{"compound": "wadeite-type K2Si4O9", "experimental value": "K2Si4O9 (phase not stated): formation enthalpy = -1035 kcal/mol (298 K, crystalline, from the elements)", "method": "r2SCANh", "energy of formation [eV/atom]": -2.89}
{"compound": "BaGd2CuO5", "space_group": "Pnma", "method": "RPBE", "electronic permittivity": 6.37}
{"compound": "ScOs2", "space_group": "P63/mmc", "method": "SCAN", "net moment [μB/atom]": 0.00}
{"compound": "Ni2SiO4", "space_group": "Fd-3m", "method": "MS2", "remark": "in its own antiferromagnetic order", "net moment [μB/atom]": 0.00}
{"compound": "orthorhombic HgCl2", "space_group": "Pnma", "experimental value": "formation enthalpy = -0.7749 eV/atom (orthorhombic)", "method": "revTPSS", "remark": "it relaxed far from the starting structure", "energy of formation [eV/atom]": -0.62}
{"compound": "orthorhombic BiSeI", "space_group": "Pnma", "system": "on the r2SCAN+rVV10 structure", "experimental value": "band gap = 1.32 eV (SbSI type)", "method": "r2SCAN0", "calculated band gap [eV]": 2.99}
{"compound": "cubic CuV2S4", "space_group": "Fd-3m", "method": "BLYP", "energy of formation [eV/atom]": -0.80}
{"compound": "ordoñezite (ZnSb2O6)", "experimental value": "band gap = 3.35 eV (powder, UV-vis diffuse reflectance)", "method": "SCAN", "calculated least direct gap [eV]": 1.53}